Computed values

formula; symmetry; method; V/N [A^3/atom]; measured
ZrNiSn; P63mc; DFT (PBEsol); 18.0; ZrNiSn (F-43m): volume = 19.04 Å³/atom (diffraction)
SrCaW2O8; I-4; r2SCAN+rVV10; 13.6; -